Ti2P2O9 in P2_1/c, -1.6% uniaxial strain along [010]
functional: DFT-PBEsol
average volume per atom: 15 Å3/atom
experiment: unstrained Ti2P2O9 (P-1): volume 14.88 Å³/atom (diffraction)

Ru4OsCrV6 in Immm
functional: DFT-PBEsol
average volume per atom: 13 Å3/atom

Al3Cu2Pt in P-3m1
functional: optB86b-vdW
average volume per atom: 14 Å3/atom

anticotunnite dilithium oxide, -3% biaxial strain in the (100) plane
functional: rigid-ion Morse (force field)
average volume per atom: 7 Å3/atom
experiment: unstrained Li2O (Fm-3m): volume 8.22 Å³/atom (diffraction)

NiTlS in C2/m
functional: DFT-PBEsol
average volume per atom: 20 Å3/atom

In3Ru7 in C2/m
functional: HSE12s
average volume per atom: 15 Å3/atom

Rh5Pd3Cr in Imm2
functional: SevenNet-l3i5 (machine-learned potential)
average volume per atom: 14 Å3/atom

Ga3Co4Ge in P4/mmm
functional: PET-OMat-S (machine-learned potential)
average volume per atom: 12 Å3/atom